Task: estimate the DFT (r2SCAN) result for SiGe₂N₄ in P2₁/m (+0.5% biaxial strain in the (001) plane).
Answer: average volume per atom 11.7 Å³ per atom

Task: estimate the DFT (PBEsol) result for hafnium ruthenium nitride (HfRuN₂) in P-3m1.
Answer: density of electronic states g(E) within roughly 0.2 eV on either side of the Fermi level 0.399 states/eV per atom

Task: estimate the CHGNet 0.3.0 (machine-learned potential) result for rock-salt lead monoselenide.
Answer: compression modulus 34 GPa
In the lab, PbSe (Fm-3m) shows a bulk modulus of 54.1 GPa.

Task: estimate the PET-OMAD-S (machine-learned potential) result for magnesium zinc oxide (MgZn₇O₈) in P3m1.
Answer: average volume per atom 11.8 Å³ per atom

Task: estimate the DFT (PBE) result for vanadium molybdenum nitride (V₅MoN₆) in P-6m2 (remark: doubtful: it includes the strain energy of another functional's geometry).
Answer: ΔEf -1.09 eV/atom

Q: What does DFT (PBEsol) give for magnesium zinc oxide (Mg₂ZnO₃) in P-3m1 (-0.5% biaxial strain in the (11-20) plane)?
A: The wavenumber of the lowest-lying optical phonon at the Brillouin zone centre (negative if imaginary) is 144.2 1/cm and the relative permittivity εr (electronic contribution, averaged over directions) is 3.706.

Q: What does PET-OMat-S (machine-learned potential) give for the La-Mn-In compound LaMn₄In₈ in I4/mmm (remark: without LO-TO splitting)?
A: The highest optical phonon frequency at Γ is 231 1/cm.

Task: estimate the HSE06@PBE result for a two-dimensional structure of In₄Se₃S (+2% biaxial strain in its plane).
Answer: computed minimum direct band gap 1.830 eV

Q: What does GFN1-xTB (tight binding) give for Al₃Ga₂As₄Sb in R3m?
A: The average volume per atom is 23.4 Å³ per atom.

Task: estimate the PET-OMat-S (machine-learned potential) result for the Ir-Ni-Cu-Al compound Ir₂NiCuAl₄ in Cmmm (+2.4% uniaxial strain along [010]).
Answer: average volume per atom 13.3 Å³ per atom

Task: estimate the HSE06@PBE result for β-disodium disulfide (-3% biaxial strain in the (11-20) plane).
Answer: computed minimum direct band gap 2.379 eV

Q: What does mBJ give for In2GaAlN4 in Pc (+1.6% biaxial strain in the (001) plane, other dimensions held)?
A: The computed energy band gap is 1.76 eV.